{"formula": "Pt3Cd", "sg": "Pm-3m", "case": "+1.6% biaxial strain in the (001) plane", "xc": "PET-MAD-S 1.6 (machine-learned potential)", "lowest optical phonon at the zone centre (negative if imaginary) [cm⁻¹]": 98.42}
{"formula": "TiGeTe4", "sg": "P21212", "xc": "MACE-MPA-0 (machine-learned potential)", "remark": "doubtful: the cell and its end members may not have kept one structure", "energy of mixing from GeTe2 and TiTe2 in the Pbcn structure [meV/atom]": 3.383}
{"formula": "ZrRu2Sn", "sg": "Fm-3m", "xc": "HSE06", "remark": "doubtful", "computed band gap [eV]": 0.52}
{"formula": "CsPbBiCl6", "sg": "P312", "xc": "PET-MAD-S 1.6 (machine-learned potential)", "remark": "without LO-TO splitting", "highest zone-center phonon frequency [cm-1]": 246}
{"formula": "ceria (CeO2)", "sg": "Fm-3m", "xc": "PBEsol", "volume [Å³/atom]": 13.1, "experiment": "volume 13.18 Å³/atom (298 K, diffraction)"}
{"formula": "Mg3CdSe4", "sg": "P-4m2", "xc": "PET-OMAD-S (machine-learned potential)", "lowest optical phonon at the zone centre (negative if imaginary) [cm⁻¹]": 41.27}
{"formula": "ordered Ga0.5Al0.5P", "sg": "Pmm2", "xc": "r2SCAN", "static dielectric constant": 10.4}
{"formula": "Mg4ZrSnO8", "sg": "P2/m", "xc": "rigid-ion Morse (force field)", "transverse speed of sound in a polycrystal [km/s]": 3.968, "elastic Debye temperature [K]": 585.5}
{"formula": "sodium lithium sulfate (NaLiSO4)", "sg": "I-4", "xc": "MACE-MPA-0 (machine-learned potential)", "volume [Å³/atom]": 14.2, "experiment": "NaLiSO4 (P31c): volume 11.83 Å³/atom (296 K, diffraction)"}
{"formula": "LaYMo2N6", "sg": "Amm2", "xc": "r2SCAN", "computed band gap [eV]": 1.11}
{"formula": "ordered AlP0.5As0.5", "sg": "P-4m2", "case": "at 8 GPa", "xc": "PBEsol", "remark": "doubtful", "mean electronic relative permittivity": 8.755, "long-wavelength refractive index (mean over directions)": 2.959}
{"formula": "ordered Mg0.5Hg0.5Se", "sg": "I-42d", "case": "-2% uniaxial strain along [001]", "xc": "PET-OMat-S (machine-learned potential)", "lowest optical phonon at the zone centre (negative if imaginary) [cm⁻¹]": 30.17}
{"formula": "M'-yttrium orthotantalate", "xc": "r2SCAN+rVV10", "remark": "doubtful: it includes the strain energy of another functional's geometry", "formation energy [eV/atom]": -3.66, "experiment": "formation enthalpy -2067 kJ/mol, or -3.571 eV/atom (M' monoclinic, powder, 298 K, oxide melt solution calorimetry with literature oxide enthalpies)"}
{"formula": "ScNbCr4", "sg": "F-43m", "xc": "HSE06", "lowest optical phonon at the zone centre (negative if imaginary) [cm⁻¹]": 203.1}
{"formula": "LiYPtSi", "sg": "F-43m", "xc": "PBEsol", "formation energy [eV/atom]": -0.85}
{"formula": "Ba2IrO4", "sg": "I4/mmm", "xc": "HSE06", "volume [Å³/atom]": 15.1}